DFT results

Mo3ReS8 (Imm2, #44), (010)-plane biaxial strain: +1%
functional: GFN1-xTB (tight binding)
remark: doubtful: it relaxed to a cell whose proportions differ from the given one's by over 8%
volume: 18 Å³ per atom

TiSe2, sheet
functional: RPBE
computed band gap: 0.0 eV

B<sub>3</sub>NP<sub>2</sub> (Imm2)
functional: PET-OMAD-S (machine-learned potential)
volume: 10 Å³ per atom

B2 MnNi (Pm-3m), biaxial ε<sub>∥</sub> = +2.4%, (110) plane
functional: MEAM (force field)
remark: not the ground state
volume: 12 Å³ per atom
observed: unstrained MnNi (Pm-3m): volume 13.23 Å³/atom (diffraction)

Mn<sub>2</sub>HfTiO<sub>6</sub> (R3), biaxial ε<sub>∥</sub> = +0.5%, (0001) plane
functional: SevenNet-l3i5 (machine-learned potential)
volume: 12 Å³ per atom

Hf<sub>2</sub>Ti<sub>6</sub>CN<sub>3</sub> (C2/m), -3% [100] uniaxial strain
functional: PBEsol
computed band gap: 0.0 eV

MoSeTe (R3m)
functional: PBE+D3(BJ)
electron effective mass: 0.53 electron masses

ThMg<sub>2</sub> (Fd-3m)
functional: PBEsol
Poisson's ratio (Hill average): 0.334
longitudinal speed of sound in a polycrystal: 3.586 km/s
transverse speed of sound in a polycrystal: 1.790 km/s
elastic Debye temperature: 203.9 K

Ag<sub>8</sub>MnO<sub>6</sub> (R-3)
functional: PBE+U
formation energy: -0.5 eV per atom

Pt<sub>3</sub>Zn<sub>3</sub>Sn<sub>2</sub> (Pmm2), -1.6% [100] uniaxial strain
functional: PBEsol
density of states within about 0.2 eV of the Fermi level: 0.330 states/eV per atom
energy relative to the unstrained cell: 0.686 meV/atom
uniaxial stress, positive in tension: -0.974 GPa

LiAgP<sub>2</sub>S<sub>6</sub> (C2)
functional: PW91
remark: doubtful
hole mass (harmonic mean over directions): 1.008 m_e

Cd<sub>5</sub>ZnSe<sub>6</sub> (R3)
functional: PBE
computed band gap: 0.6 eV